How well do first-principles methods describe C9H7IN2O (P-1)?

Volume
- calculated, r2SCAN+rVV10: 11.41 Å³/atom
- lab: 12.28 Å³/atom (293 K, diffraction)